Computed values

## Na6GeO [P-6m2]
SevenNet-l3i5 (machine-learned potential) results
lowest optical phonon at the zone centre (negative if imaginary): -205.4 cm⁻¹

## ordered Cd₀.₅Zn₀.₅S [P3m1, #156], uniaxial [0001] strain of -3.6%
PBEsol results
calculated band gap: 1.4 eV

## GaP, [110], [001] shear strain component = +1.5%
PBEsol results
remark: without LO-TO splitting
top optical phonon: 359 cm-1
lab value: unstrained GaP (F-43m): highest zone-centre phonon 364.8 cm⁻¹ (far-infrared ellipsometry)

## La₃MnBr₃ [Pm3̄m, #221]
WC results
remark: not the ground state
net moment: 0.2 μB/atom

## WP [P63/mmc]
PBEsol results
density of states within about 0.2 eV of the Fermi level: 0.372 states/eV per atom
mean Fermi velocity: 6.886 10⁵ m/s
energy relative to the WC type structure: 67.89 meV/atom

## HfSSe [P3m1, #156], -3% isotropic strain within the (0001) plane
rev-vdW-DF2 results
energy relative to the unstrained cell: 21.63 meV/atom
mean in-plane stress, positive in tension: -5.160 GPa

## Bi₂FeAlO₆ [R3, #146], +1.5% isotropic strain within the (0001) plane
PBE results
volume: 13 Å³/atom

## ordered CdS₀.₈Te₀.₂ [R3̄m, #166]
PBEsol results
density: 6.430 g/cm³
mean distance to the nearest neighbour: 2.730 Å
lattice constant a: 3.885 Å
lattice constant c: 48.48 Å
mean distance from the Cd site to its 6 nearest neighbours: 2.768 Å

## AlGa₂N₃ [Imm2, #44], +0.5% isotropic strain within the (001) plane
PBEsol results
calculated band gap: 2.4 eV
lab value: AlGa2N3 (alloy, P63mc): band gap 4.09 eV (film, photoluminescence peak)

## CdZn2Se3 [P3m1]
PBEsol results
density: 5.495 g/cm³
mean distance to the nearest neighbour: 2.467 Å
lattice constant a: 4.076 Å
lattice constant c: 10.08 Å
mean distance from the Se site to its 4 nearest neighbours: 2.507 Å

## mu-phase Ta₇Fe₆, +1.6% isotropic strain within the (0001) plane
PBE results
density of states within about 0.4 eV of the Fermi level: 1.050 states/eV per atom
spin polarisation near the Fermi level: -12.65 %
largest spin moment on one atom: 1.241 μB

## AuCl, nanosheet, under an in-plane biaxial strain of -1%
SCAN results
remark: doubtful
hole mass (harmonic mean over directions): 0.329 m_e

## ScSbSTe₂, nanosheet
r²SCAN results
remark: doubtful
ionization energy: 5.3 eV

## SnCl4 [P2/c], +1.6% biaxial strain in the (001) plane
SevenNet-l3i5+D3(BJ) (machine-learned potential) results
energy relative to the unstrained cell: 0.905 meV/atom
mean in-plane stress, positive in tension: 0.315 GPa

## ZnSiN₂ [R3̄m, #166]
PBE results
static permittivity: 54

## β-ZnP2 [P21/c]
HSE06 results
calculated band gap: 1.5 eV
lab value: band gap 1.6 eV (beta, monoclinic, exciton optical spectroscopy)